* F₂Fe₂OSe₂Sr₂ (No. 139): DFT-PBEsol maximum local spin moment 3.186 Bohr magnetons
* VGeO4 (I-4), -1% uniaxial strain along [001]: MS-PBEl maximum local spin moment 0.950 Bohr magnetons
* CuGe₃NiO₈ (No. 8), under biaxial strain of -1.5% in the (100) plane: vdW-DF-C09 maximum local spin moment 1.540 Bohr magnetons
* F₆NiSc (No. 148), pressure: 6 GPa: r2SCAN+rVV10 maximum local spin moment 2.245 Bohr magnetons
* Mn2InSbO6 (R3), on the lattice of Mg2InSbO6: DFT (r2SCAN) maximum local spin moment 4.278 Bohr magnetons; vs measured: unstrained Mn2InSbO6 (alloy, R3): ordered moment = 3.2 μB (for Mn, 2 K, neutron powder diffraction)
* AgCuF₆ (No. 148), under biaxial strain of +1.2% in the (112̄0) plane: DFT-PBEsol maximum local spin moment 0.591 Bohr magnetons, strain energy E_s 0.971 meV per atom, mean in-plane stress (negative in compression) 0.957 GPa
* S₂Te₂TiW (No. 187): optB88-vdW maximum local spin moment 0.162 Bohr magnetons
* F₆GaInMn (No. 149), under biaxial strain of +3% in the (0001) plane: DFT-PBEsol maximum local spin moment 4.384 Bohr magnetons, strain energy E_s 8.334 meV per atom, mean in-plane stress (negative in compression) 2.754 GPa
* BaIrO₆Pd (No. 149): hybrid DFT (HSE06) maximum local spin moment 1.324 Bohr magnetons
* MoO₆TiV₂ (No. 146), +2.4% (112̄0) biaxial strain, out-of-plane dimension fixed: r2SCAN+rVV10 (remark: doubtful) maximum local spin moment 1.808 Bohr magnetons
* Ag₂CuNb (No. 123): PBEsol+SOC maximum local spin moment 0.000 Bohr magnetons
* CaMnSe₂ (No. 166): hybrid DFT (HSE06) (remark: not the ground state) maximum local spin moment 4.669 Bohr magnetons